## trigonal Ce2N2S (P-3m1, trigonal), at the lattice parameters of Ce2N2Se
GGA-PBEsol results
remark: without LO-TO splitting
highest phonon wavenumber at q = 0 (without LO–TO splitting): 449 cm-1

## tetragonal BaGa3Zn (I-4m2, tetragonal)
r²SCAN results
remark: without LO-TO splitting
highest phonon wavenumber at q = 0 (without LO–TO splitting): 180 cm-1

## monoclinic Cu4GeS6Sn (Cm, monoclinic), ε_biax = +2% in the (100) plane
r²SCAN results
remark: without LO-TO splitting
highest phonon wavenumber at q = 0 (without LO–TO splitting): 359 cm-1

## LaHf2Zn (P4/mmm)
SevenNet-l3i5 (machine-learned potential) results
remark: without LO-TO splitting
highest phonon wavenumber at q = 0 (without LO–TO splitting): 148 cm-1

## cubic niobium monoxide (Pm-3m, cubic), ε_biax = +3% in the (110) plane
SevenNet-0 (machine-learned potential) results
remark: without LO-TO splitting
highest phonon wavenumber at q = 0 (without LO–TO splitting): 382 cm-1

## monoclinic Pb5SnTe6 (C2/m, monoclinic), ε_biax = +2.25% in the (100) plane
GGA-PBEsol results
remark: without LO-TO splitting
highest phonon wavenumber at q = 0 (without LO–TO splitting): 104 cm-1

## HfTaIn4 (P4/mmm), +1% biaxial strain in the (001) plane
GGA-PBEsol results
remark: without LO-TO splitting
highest phonon wavenumber at q = 0 (without LO–TO splitting): 170 cm-1

## monoclinic rhodium(III) bromide (C2/m, monoclinic), at 4 GPa
HSE06+D3 results
remark: without LO-TO splitting
highest phonon wavenumber at q = 0 (without LO–TO splitting): 282 cm-1

## cubic cesium silver bismuth bromide (Fm-3m, cubic), ε_biax = +1% in the (001) plane
r²SCAN results
remark: without LO-TO splitting
highest phonon wavenumber at q = 0 (without LO–TO splitting): 172 cm-1
experiment: Cs2AgBiBr6 (Fm-3m): highest zone-centre phonon = 177 cm⁻¹ (by Raman spectroscopy, on a single crystal)

## monoclinic nickel metaphosphate (C2/m, monoclinic)
PET-OMat-S (machine-learned potential) results
remark: without LO-TO splitting
highest phonon wavenumber at q = 0 (without LO–TO splitting): 1217 cm-1

## monoclinic HgIn2Te2 (P21/m, monoclinic)
r²SCAN results
remark: without LO-TO splitting
highest phonon wavenumber at q = 0 (without LO–TO splitting): 118 cm-1

## Zn2OSe (P3m1), at 1 GPa
GGA-PBEsol results
remark: without LO-TO splitting
highest phonon wavenumber at q = 0 (without LO–TO splitting): 474 cm-1

## cubic CrIr3 (Pm-3m, cubic)
PET-OMat-S (machine-learned potential) results
remark: without LO-TO splitting
highest phonon wavenumber at q = 0 (without LO–TO splitting): 177 cm-1

## orthorhombic AlGaLiSc (Pmmm, orthorhombic)
r²SCAN results
remark: without LO-TO splitting
highest phonon wavenumber at q = 0 (without LO–TO splitting): 408 cm-1

## NaLiMgTe2 (I-4m2)
GGA-PBEsol results
remark: without LO-TO splitting
highest phonon wavenumber at q = 0 (without LO–TO splitting): 333 cm-1

## monoclinic Al2As5BGaIn (Cm, monoclinic)
GGA-PBEsol results
remark: without LO-TO splitting
highest phonon wavenumber at q = 0 (without LO–TO splitting): 587 cm-1